Formula & Symmetry & Case & Functional & Atomic volume [A^3/atom] & experimental value \\
\hline
Li2CuSb & F-43m & - & MACE-MPA-0 (machine-learned potential) & 15.7 & - \\
Na$_{2}$O$_{3}$Si & Cmc2$_{1}$ & - & PBE+D3 & 12.9 & volume = 12.58 Å³/atom (diffraction) \\
Hf2CN & P-6m2 & - & DFT-PBEsol & 11.9 & - \\
CGe$_{3}$Pb$_{2}$Si$_{2}$ & Pmm2 & - & MACE-MPA-0 (machine-learned potential) & 22.8 & - \\
Cl$_{6}$CsRbSn & F-43m & 1 + 1 superlattice & DFT-PBEsol & 29.7 & - \\
HfPdTiZn & P4/mmm & 4 + 4 superlattice & MACE-MPA-0 (machine-learned potential) & 17.0 & - \\
N$_{2}$TiZr & P-3m1 & 4 + 4 superlattice & PET-OMat-S (machine-learned potential) & 10.9 & - \\
C$_{4}$Cs$_{4}$PdPt & P-3m1 & 1 + 1 superlattice & DFT-r2SCAN & 29.5 & - \\
CuGeLi$_{2}$ & F-43m & - & DFT-PBE & 13.3 & - \\
AlAs$_{4}$GaIn$_{2}$ & Pmm2 & - & SevenNet-0 (machine-learned potential) & 26.6 & - \\
Sr2SeS & P4/mmm & 1 + 1 superlattice & AM05 & 28.6 & - \\
Li$_{2}$Rb$_{2}$SSe & P2$_{1}$/m & 2 + 2 superlattice & PET-OMat-S (machine-learned potential) & 25.7 & - \\
Au$_{2}$PdPt & P-6m2 & 4 + 4 superlattice & DFT (LDA) & 15.6 & - \\
K2ClBr & R-3m & - & MACE-MPA-0 (machine-learned potential) & 35.1 & - \\
Cd$_{2}$HgS$_{2}$Se$_{2}$Zn & Pm & 1 + 1 superlattice & DFT-PBE & 26.4 & - \\
Pt2NiPdGe4 & Pm & 1 + 1 superlattice & optB88-vdW & 16.4 & - \\
AsIn$_{4}$PSb$_{2}$ & P222 & 3 + 3 superlattice & PET-MAD-S 1.6 (machine-learned potential) & 30.8 & - \\
B2 AuMg & Pm-3m & - & SevenNet-l3i5 (machine-learned potential) & 18.1 & volume = 17.31 Å³/atom (diffraction) \\
Mo$_{3}$Nb & P4/mmm & - & optB88-vdW & 16.5 & - \\
MoSi$_{2}$Ti & P-6m2 & - & DFT-r2SCAN & 14.9 & - \\
AsGa$_{2}$In$_{2}$Sb$_{3}$ & Pmm2 & - & MACE-MPA-0+D3(BJ) (machine-learned potential) & 30.1 & - \\
AsGaIn$_{2}$PSb & Pm & 1 + 1 superlattice & DFT-PBEsol & 27.4 & - \\
CHf$_{2}$N$_{3}$Zr$_{2}$ & C2/m & 2 + 2 superlattice & DFT-PBE & 12.2 & - \\
Sn2Pb2S2SeTe & Pm & 2 + 2 superlattice & DFT-PBEsol & 27.8 & - \\